Calculated properties

Ba4Zn2N2AsP [Pm] by PBEsol → computed smallest direct gap 0.591 eV
Hf3S5Se [Cm] by LDA → computed smallest direct gap 0.960 eV [observed: Hf3S5Se (alloy, P-3m1): band gap 1.73 eV (300 K, optical absorption edge)]
InN [F-43m] by B3LYP → computed smallest direct gap 0.795 eV [observed: band gap 0.61 eV (zincblende, direct)]
InO₄P [#180] by evGW@r2SCAN → computed smallest direct gap 7.401 eV
C₆H₄Br₂O₂S [#7], +2% biaxial strain parallel to (001), zero out-of-plane strain by DD-r2SCANH → computed smallest direct gap 5.813 eV
HgSeTe₄Zn₄ [#1], (001) biaxial strain, ε = +0.8% by r2SCAN0 → computed smallest direct gap 2.414 eV
C3H12AlN [R3m], on the lattice of C3H12GaN by HSE06+D3(BJ) → computed smallest direct gap 6.811 eV, hole mass (harmonic mean over directions) 3.249 m_e
BeCaO₂ [#122] by RS-DDH → computed smallest direct gap 7.606 eV
AsP₃S₈Se₈Tl₄ [#5], constrained to the In₄AsP₃S₈Se₈ lattice by r2SCAN → computed smallest direct gap 1.187 eV
C₃₄H₂₄Te₂ [#15] by HSE06+D3(BJ) → computed smallest direct gap 0.986 eV, hole mass (harmonic mean over directions) 1.114 m_e
As₂Ba₃S₈ [#164], +1.5% biaxial strain parallel to (0001), zero out-of-plane strain by HSE06 → computed smallest direct gap 2.401 eV, hole mass (harmonic mean over directions) 0.843 m_e, median energy of the optical transitions 7.340 eV
CuInSSe [#81] by HSE06 → computed smallest direct gap 0.984 eV [observed: CuInSSe (I-42d): band gap 1.25 eV (powder, diffuse reflectance)]